Calculated properties

Within HSE06, orthorhombic Ga<sub>4</sub>Al<sub>3</sub>P<sub>2</sub>As<sub>5</sub> (#44) is found to have a calculated smallest direct gap of 2.091 eV.
Ca2IrZnC (P4/mmm) (at 10 GPa) was studied in PET-OMat-S (machine-learned potential), where its atomic volume equals 17.9 A^3/atom.
tetragonal CoNi<sub>5</sub>Al (#107) was studied in PET-OMat-S (machine-learned potential), where its Hill shear modulus equals 86.52 GPa, its E<sub>VRH</sub> equals 224.8 GPa, its stiffness matrix element C11 equals 306.1 GPa, its stiffness matrix element C12 equals 90.30 GPa, its stiffness matrix element C13 equals 160.9 GPa and its stiffness matrix element C33 equals 241.5 GPa.
Within HSE06, orthorhombic Fe<sub>2</sub>Pd<sub>3</sub> (#63) (spins up-down-up-down) is found to have a total magnetic moment per atom of 0.00 μB per atom.
Within rev-vdW-DF2, monoclinic Ga<sub>2</sub>Se<sub>2</sub>S (#8) (on the lattice of Sb2Se2S) is found to have a mean NN distance of 2.486 Å and a mean distance d<sub>avg</sub> of the 6 nearest atoms from the Ga site of 2.836 Å.
CoNiCl6 (P-31m) was studied in MS-PBEl (remark: doubtful: the average over energy may be far from the value at the Fermi level itself, and can even change the other way), where its density of electronic states g(E) within roughly 0.2 eV on either side of the Fermi level equals 0.485 states/eV per atom.
orthorhombic WRu<sub>2</sub>Co (#25) was studied in HSE06, where its enthalpy of formation equals 0.16 eV atom⁻¹.
Within r2SCAN, a 2D form of SnInBiTe<sub>4</sub> is found to have a calculated band gap of 0.43 eV.
monoclinic Sr<sub>6</sub>TeS<sub>4</sub>Se (#12) (at 1 GPa) was studied in HSE06, where its atomic volume equals 29.1 A^3/atom.
Within r2SCAN, monoclinic InCu<sub>2</sub>SnBi (#12) is found to have an atomic volume of 21.9 A^3/atom.
Within rVV10, La2GeBr2 (R-3m) is found to have a Hill shear modulus of 15.21 GPa, an E<sub>VRH</sub> of 38.67 GPa, a stiffness matrix element C11 of 67.55 GPa, a stiffness matrix element C12 of 19.83 GPa and a stiffness matrix element C13 of 16.17 GPa.
Within HSE06, cubic VPb (#198) is found to have a density of electronic states g(E) within roughly 0.2 eV on either side of the Fermi level of 0.465 states/eV per atom.
triclinic Sn<sub>2</sub>GeTeSe<sub>3</sub> (#1) was studied in r2SCAN, where its atomic volume equals 27.3 A^3/atom.
Pd6NiBi (P4/mmm) was studied in PBEsol (remark: without LO-TO splitting), where its highest Γ-point phonon frequency equals 219 1/cm.
Ni6In (R-3) was studied in HSE06 (remark: doubtful: the cell isn't fully relaxed), where its calculated band gap equals 0.00 eV.
WSnTe4 (Cm) was studied in r²SCAN+rVV10 (remark: doubtful: the result may have an error that comes from the set-up or the analysis), where its average distance from the Te site to its first coordination shell equals 2.830 Å.
monoclinic TiSn<sub>3</sub>SSe<sub>7</sub> (#6) (-1.6% biaxial strain in the (001) plane) was studied in r²SCAN+D3(BJ), where its density of electronic states g(E) within roughly 0.4 eV on either side of the Fermi level equals 0.262 states/eV per atom, its total energy per atom referenced to zero strain equals 5.021 meV per atom and its half-trace of the in-plane stress tensor (compression negative) equals -2.056 GPa.
trigonal Ti<sub>2</sub>WMoCo<sub>8</sub> (#156) (at 6 GPa) was studied in AM05, where its density of electronic states g(E) within roughly 0.4 eV on either side of the Fermi level equals 1.421 states/eV per atom, its spin polarization near E<sub>F</sub> equals -9.87 % and its largest on-site spin moment equals 0.686 μB.
Within rev-vdW-DF2, trigonal CaYAg<sub>2</sub>Sn<sub>2</sub> (#164) is found to have a density of electronic states g(E) within roughly 0.2 eV on either side of the Fermi level of 0.463 states/eV per atom.
Within PET-OMat-S (machine-learned potential), orthorhombic W<sub>2</sub>Pd<sub>3</sub>Pt<sub>3</sub> (#21) is found to have a lowest zone-centre optic mode frequency (negative when imaginary) of 67.25 1/cm.
Within AM05, Cs2RuCl5Br (I4mm) (-1.5% uniaxial strain along [100]) is found to have a calculated band gap of 0.00 eV.
orthorhombic Cs<sub>2</sub>PdTe<sub>2</sub> (#71) was studied in PBEsol, where its enthalpy of formation equals -0.82 eV atom⁻¹.
Measurements on unstrained Ag (Fm-3m) find a volume of 17.05 Å³/atom (293 K, diffraction). Within HSE06, Ag (-0.75% biaxial strain in the (110) plane) is found to have an atomic volume of 17.7 A^3/atom.
orthorhombic Pb<sub>2</sub>SeS<sub>3</sub> (#26) was studied in LAK, where its median optical transition energy equals 4.203 eV.